First-principles data

A (100) slab of ErCu2Si2 (space group I4/mmm) (5.9 Å film) was studied in hybrid DFT (HSE06) (remark: doubtful), where its density of states N(E) averaged over approximately E_F ± 0.2 eV equals 0.351 states/eV per atom. Within MGGAC, the (110) surface of MgPd2Sb (space group Fm-3m) (11.4 Å film) is found to have a density of states N(E) averaged over approximately E_F ± 0.2 eV of 0.375 states/eV per atom. Within DFT (r2SCAN), the O_{i}^{0} defect in NaTlSbCl6 (space group P312) (27-atom cell) is found to have a density of states N(E) averaged over approximately E_F ± 0.4 eV of 0.124 states/eV per atom. Within HISS, Sr2CoB2O6 (space group C2/m) (remark: not the ground state) is found to have a calculated largest gap near E_F of 5.617 eV, a calculated electronic gap between occupied and empty levels of 5.617 eV and a maximum spin magnetic moment on a single atom of 2.726 μB. When Sr2CoB2O6 (C2/m) is measured, the band gap is 3.5 eV (powder, UV-vis diffuse reflectance). Within optPBE-vdW, a (10-11) slab of HfV6Sn6 (space group P6/mmm) (12.4 Å film) is found to have a calculated E_g of 0.0 eV. The V_{Zr}^{0} defect in Zr6CN2 (space group P-31m) (27-atom cell, from the pure elements) was studied in DFT (r2SCAN), where its formation energy E_f equals 3.9 eV. Within PET-OMat-S (machine-learned potential), Ca6Ag5PdAl9 (space group P1) (far pair) is found to have a pair interaction energy (negative = attractive) of -0.014 eV. Y2Rh2In (space group Immm) was studied in r2SCAN+D3(BJ), where its formation energy from the elements equals -0.9 eV/atom. Within HISS, the V_{Al}^{0} defect (4-fold site) in BaMgAl2Si (space group Imm2) (25-atom cell) is found to have a density of states N(E) averaged over approximately E_F ± 0.4 eV of 0.262 states/eV per atom. W substituting for Cr (site 3 of 3) in Ba5Cr5O14 (space group P-3m1) (1 in 5) was studied in r2SCAN+rVV10 (remark: not the ground state), where its total spin magnetic moment of the cell equals 10 μB and its maximum spin magnetic moment on a single atom equals 2.521 μB. Within r2SCAN+D3(BJ)-ATM, H substituting for O (6-fold site) in T′-La2CuO4 (space group I4/mmm) (1 in 20) is found to have a density of states N(E) averaged over approximately E_F ± 0.4 eV of 0.108 states/eV per atom. Within hybrid DFT (HSE06), the Ge_{P} defect (site 1 of 2) in BaCoP2O7 (space group P-1) (1 in 12) is found to have a calculated electronic gap between occupied and empty levels of 0.780 eV, a total spin magnetic moment of the cell of 19 μB and a maximum spin magnetic moment on a single atom of 3.108 μB.